Calculated properties

Measurements on AgAlS2 (I-42d) at ambient pressure find a volume of 20.80 Å³/atom (diffraction).
Q: What does vdW-DF-cx give for chalcopyrite AgAlS2 (under 1 GPa pressure)?
A: The mean atomic volume is 21.0 Å3/atom.

Q: What does DFT-PBEsol give for ordered MgMnS1.5Te0.5 (Cm) (parallel magnetic moments)?
A: The largest on-site spin moment is 4.329 Bohr magnetons.

Task: estimate the DFT-r2SCAN result for Hf4Pt7Ge6 (Im-3m) (under 2.5 GPa pressure).
Answer: mean atomic volume 16.5 Å3/atom

Task: estimate the r2SCAN+rVV10 result for Ca2VInAl2S8 (P-42m).
Answer: net spin moment 0.14 Bohr magnetons per atom

Q: What does PET-OMat-S (machine-learned potential) give for Hg6S5Te (R3) (remark: without LO-TO splitting)?
A: The ω_max(Γ) is 251 1/cm.

Task: estimate the DFT-r2SCAN result for COTe (R3m) (under 0.5 GPa pressure).
Answer: calculated lowest direct band-gap energy E_dir 3.324 eV

Q: What does DFT-r2SCAN give for LiYTi2O6 (R3) (+1% uniaxial deformation along [11-20]) (remark: doubtful)?
A: The harmonic mean of the directional hole effective masses is 6.285 mₑ.

Q: What does DFT-r2SCAN give for NbW4Si3C8 (P3m1)?
A: The formation energy is 0.26 eV atom⁻¹.

Q: What does MACE-MPA-0 (machine-learned potential) give for Ni2AuIn (P4/mmm) (biaxially strained by +1.5% in the (100) plane)?
A: The mean atomic volume is 15.1 Å3/atom.

Q: What does CHGNet 0.3.0 (machine-learned potential) give for ordered Hf3Te0.75S0.25 (P1) (biaxially strained by +3.6% in the (001) plane)?
A: The mean atomic volume is 22.0 Å3/atom.

Task: estimate the DFT (LDA) result for PdPtSi2 (P4mm) (+0.5% uniaxial deformation along [100]).
Answer: density of electronic states g(E) within roughly 0.2 eV on either side of the Fermi level 0.206 states/eV per atom and ⟨v_F⟩ 7.141 10⁵ m/s

Task: estimate the DFT-HSE06 result for Ta3Co7RuAl (P3m1).
Answer: calculated bandgap energy 0.00 eV